Simulation summary

We ran PBEsol on LiBaTeF (P4/nmm) and found that its formation enthalpy is -2.33 eV per atom. We ran optB88-vdW on Ag3AuSb4Te4 (P1) (Cm order) and found that its D(E) averaged from about 0.4 eV below to about 0.4 eV above E_F is 0.296 states/eV per atom. When Rh4P4Se3S (R3) is calculated with evGW0@PBEsol, the calculated lowest direct bandgap is 2.172 eV. When AgPS3 (Immm) is calculated with HSE06, the crystal density is 2.889 g/cm^3, the mean NN distance is 2.162 Å, the a is 7.176 Å, the b-axis length is 8.524 Å, the c is 8.833 Å and the average nearest-neighbor distance at the 13-coordinate Ag site is 3.508 Å. When CBrAs (R3m) (-0.5% (0001) biaxial strain) is calculated with r2SCAN+D3(BJ), the orientationally averaged effective hole mass (harmonic average) is 1.052 mₑ, the E_strain is 0.078 meV atom⁻¹ and the average in-plane normal stress (+ tensile, − compressive) is -0.084 GPa. When zinc blende CdSe (+1.6% (110) biaxial strain) is calculated with SCAN, the V/N is 28.9 Å³ per atom. Measurements on unstrained CdSe (P63mc) find a volume of 28.05 Å³/atom (diffraction). We ran r2SCAN on V3AlN (Cmcm) and found that its V/N is 11.9 Å³ per atom. When Mg2AlSbN4 (Pmn21) (+0.75% [001] uniaxial strain) is calculated with HSE06, the calculated energy gap is 3.11 eV. When LaSb (P4/mmm) is calculated with PET-OMat-S (machine-learned potential), the relative total energy (Pm-3m phase taken as zero) is -52.94 meV atom⁻¹. When Li2Ga2O3Te (C2) is calculated with HSE06, the calculated energy gap is 2.95 eV. When Sn3O4 (P21/c) (under biaxial strain of +3% in the (100) plane, other dimensions fixed) is calculated with SG4, the calculated energy gap is 1.97 eV. In the lab, Sn3O4 (P21/c) shows a band gap of 2.61 eV (nanostructure, diffuse reflectance). We ran PBEsol on MgCd2Sn2S5 (R-3m) and found that its single-crystal elastic constant C33 is 109.7 GPa, its single-crystal elastic constant C44 is 36.67 GPa, its Poisson's ratio ν_H in the Hill approximation is 0.309, its v_L (polycrystal) is 4.732 km/s, its polycrystalline transverse sound velocity is 2.487 km/s and its Debye temperature (elastic) is 300.8 K.